First-principles data

PBE+D3(BJ) run on trigonal HfSSe (#156), +2% strain along the [11-20] axis, no transverse cell relaxation (remark: without LO-TO splitting) finished: highest optical phonon frequency at Γ = 298 1/cm
DFT (PBE) run on L10 AuAg, -1.5% strain applied along the [100] axis (remark: without LO-TO splitting) finished: highest optical phonon frequency at Γ = 145 1/cm
PET-MAD-S 1.6 (machine-learned potential) run on rhombohedral MgSnBi₂ (#160) (remark: without LO-TO splitting) finished: highest optical phonon frequency at Γ = 269 1/cm
DFT (PBE) run on orthorhombic TlPbI₃ (#63), under +1.5% shear between [001] and [100] (remark: without LO-TO splitting) finished: highest optical phonon frequency at Γ = 97 1/cm
vdW-DF-C09 run on trigonal Cu₂InGaO₄ (#164) (remark: without LO-TO splitting) finished: highest optical phonon frequency at Γ = 723 1/cm
GFN1-xTB (tight binding) run on zinc-blende InAs, +2% strain applied along the [111] axis (remark: without LO-TO splitting) finished: highest optical phonon frequency at Γ = 226 1/cm [measured: unstrained InAs (zincblende, F-43m): highest zone-centre phonon = 217.4 cm⁻¹ (300 K, polarized micro-Raman)]
DFT (PBEsol) run on tetragonal CoAgAl₂ (#123), under biaxial strain of -3% in the (001) plane, other dimensions fixed (remark: without LO-TO splitting) finished: highest optical phonon frequency at Γ = 370 1/cm
MACE-MPA-0 (machine-learned potential) run on Pb2GeSe3 (P-3m1) (remark: without LO-TO splitting) finished: highest optical phonon frequency at Γ = 177 1/cm